Computed values

## AlGeTe (space group R-3m)
HSE06+D3(BJ) results
calculated minimum direct energy gap: 1.163 eV

## PtAl4Si (space group P4/mmm)
r²SCAN results
average volume per atom: 17.4 A^3/atom

## NaLi2BiI6 (space group R3)
PET-OMat-S (machine-learned potential) results
remark: without LO-TO splitting
highest phonon wavenumber at q = 0 (without LO–TO splitting): 196 cm-1

## beta-tellurium(VI) oxide
PET-MAD-S 1.6 (machine-learned potential) results
average volume per atom: 11.6 A^3/atom
expt.: volume = 11.27 Å³/atom (diffraction)

## hexagonal cadmium(II) telluride
r²SCAN results
frequency of the lowest Γ-point optical mode (negative values denote imaginary frequencies): 28.33 cm-1

## Cu2InGaS4 (space group I-4), +1.5% uniaxial strain along [110], other dimensions held
HSE results
calculated energy gap: 1.66 eV

## Cs2NaRhI4Br2 (space group C2/m)
r²SCAN results
average volume per atom: 39.8 A^3/atom

## nitrogen(IV) oxide (space group Im-3), at a pressure of 1 GPa
PET-MAD-S 1.6+D3(BJ) (machine-learned potential) results
remark: without LO-TO splitting
highest phonon wavenumber at q = 0 (without LO–TO splitting): 1789 cm-1
expt.: NO2 (Im-3) at ambient pressure: highest zone-centre phonon = 1724 cm⁻¹ (Raman)

## MoV2O8 (space group Cmm2), -2.25% [010] uniaxial strain, lateral dimensions fixed
MACE-MPA-0 (machine-learned potential) results
strain-induced change in total energy: 5.315 meV per atom
σ (uniaxial, tension positive): -5.363 GPa

## Ga3ZrHf5O3 (space group Cm)
GGA-PBEsol results
average volume per atom: 15.1 A^3/atom

## ZrTiSe4 (space group P2/m), -2% uniaxial strain along [010]
mBEEF results
average DOS within approximately ±0.2 eV of the Fermi level: 0.078 states/eV per atom

## Zr2TeSe (space group Imma)
LDA results
average DOS within approximately ±0.4 eV of the Fermi level: 0.573 states/eV per atom
enthalpy of mixing ΔH_mix from the P4/nmm end members ZrTe and ZrSe: 32.98 meV per atom

## manganese aluminum (space group P4/mmm)
HISS results
average DOS within approximately ±0.2 eV of the Fermi level: 0.264 states/eV per atom
spin polarisation near the Fermi level: -54.80 %
highest spin magnetic moment among all atomic sites: 4.056 Bohr magnetons
expt.: MnAl (τ, P4/mmm): ordered moment = 1.94 μB (for Mn)

## IrRh2Al3 (space group Cmmm)
PET-OMat-S (machine-learned potential) results
remark: without LO-TO splitting
highest phonon wavenumber at q = 0 (without LO–TO splitting): 342 cm-1

## VHf2S3Te3 (space group P3m1), same cell size and shape as Hf2NbS3Te3
LDA results
average DOS within approximately ±0.2 eV of the Fermi level: 0.492 states/eV per atom
spin polarisation near the Fermi level: 51.95 %
highest spin magnetic moment among all atomic sites: 1.291 Bohr magnetons

## ZrSSe (space group P21/m)
DD-r²SCANH results
calculated energy gap: 1.47 eV
expt.: ZrSSe (P-3m1): band gap = 1.46 eV (single crystal, n-type, approximate)